DFT results

* Ba3K2Na4O6 [P-3m1]: DFT-HSE06 calculated band gap 3.84 eV
* BeMg2Te4Zn [Pc]: r2SCAN+rVV10 calculated band gap 2.73 eV
* half-Heusler RhScTe (331): DFT-r2SCAN (remark: may be polar) surface energy 1.27 J/m²
* alpha-NaAlO2 [R-3m]: DD-r2SCANH calculated band gap 9.10 eV
* Mg6N9NbSb2 [C2/m]: derived from HSE06, and from the study of doping limits (r2SCAN+rVV10, against HSE06's band edges) span between the two doping limits 0.53 eV
* TiSi2N4 [R-3m]: DFT-r2SCAN energy of formation -1.30 eV per atom
* vaterite BLuO3 [C2/c]: DFT-HSE06 volume 10.5 Å³ per atom [measured: BLuO3 (R-3c): volume 11.31 Å³/atom (diffraction)]
* Gd3InO6 [R-3]: DFT-r2SCAN energy of formation -3.26 eV per atom